DFT results

| Formula | Space group | System | Theory | Remark | Result | experiment |
|---|---|---|---|---|---|---|
| cubic zinc telluride | - | (001) plane strained biaxially by +2% | GW (G0W0 from PBEsol) | - | calculated lowest direct band-gap energy E_dir 2.025 eV | unstrained ZnTe (F-43m): band gap = 2.26 eV (bulk) |
| Hg3 Pb1 S6 Zn2 | P3m1 | - | PET-MAD-S 1.6 (machine-learned potential) | - | E_form -0.49 eV atom⁻¹ | - |
| Bi4S3Te3 | - | sheet, +2.4% biaxial strain in its plane | PBEsol | - | valence band maximum below the vacuum level 5.67 eV | - |
| Cl6 Sc1 V1 | P-31m | - | HSE06 | - | calculated energy band gap 0.00 eV | - |
| FeCo3PdNi3 | P-4m2 | - | SevenNet-0 (machine-learned potential) | - | elastic constant C44 90.95 GPa; Poisson's ratio (Hill) 0.371; longitudinal sound speed in the polycrystalline material 5.483 km s⁻¹; polycrystalline transverse sound velocity 2.480 km s⁻¹; θD^el 369.5 K | - |
| O7 Sc2 Zr2 | Fd-3m | - | r2SCAN0 | - | calculated energy band gap 4.25 eV | - |
| As2 I2 P2 Sn1 | R3m | - | PBE+D3(BJ) | - | volumetric mass density 5.625 g/cc; mean NN distance 2.717 angstrom; unit-cell parameter a 3.908 angstrom; lattice constant c 39.12 angstrom; mean first-shell distance ⟨R⟩ for the As site 2.792 angstrom | - |
| molybdenum diphosphide (MoP2) | C2/m | - | r2SCAN | doubtful: it includes the strain energy of another functional's geometry | E_form -0.51 eV atom⁻¹ | - |
| Cu2 H2 O1 S1 | Pm | - | PBE | doubtful | lattice constant c 4.410 angstrom | - |
| Hg4 Se5 Zn1 | R3m | uniaxial strain ε = -1% along [0001] | Stillinger-Weber (force field) | - | E(ε) − E(0) 0.518 meV/atom; uniaxial stress (+ tensile, − compressive) -0.611 GPa | - |
| iron monoboride (FeB) | Pnma | (010) plane strained biaxially by +2% | vdW-DF-cx | - | DOS within ~0.2 eV of EF 0.773 states/eV per atom; degree of spin polarisation around EF -72.40 %; highest spin magnetic moment among all atomic sites 1.187 μ_B | unstrained FeB (Pnma): ordered moment = 1.1 μB (for Fe, 4 K, magnetisation) |
| Ca2 Fe3 O5 | C2/m | - | PBE+U | - | highest spin magnetic moment among all atomic sites 3.680 μ_B | - |
| I2 Li4 Se2 Sr1 | P4/mmm | uniaxial strain ε = +2% along [110] | RPBE | - | volume 31.0 Å^3/atom | - |
| CaLaAg4Ge4 | C2/m | - | PBE | - | E_form -0.40 eV atom⁻¹ | - |
| TiC | Fm-3m | on the lattice of VC | r2SCAN | - | DOS within ~0.2 eV of EF 0.120 states/eV per atom; arithmetic mean of the Voigt and Reuss shear moduli 258.1 GPa; E_Hill 644.3 GPa; elastic constant C11 885.0 GPa; elastic constant C12 196.5 GPa; elastic constant C44 212.6 GPa | unstrained TiC (Fm-3m): Young's modulus = 450 GPa, C12 = 113 GPa; unstrained TiC (NaCl structure, Fm-3m): C11 = 500 GPa, C44 = 175 GPa; unstrained TiC (face centered cubic, Fm-3m): shear modulus = 186 GPa |
| Br6 Pb1 Ti1 | - | ultrathin sheet, uniaxial ε = +0.8% along the shortest lattice translation | GLLB-SC | - | effective mass of electrons 5.04 m₀ | - |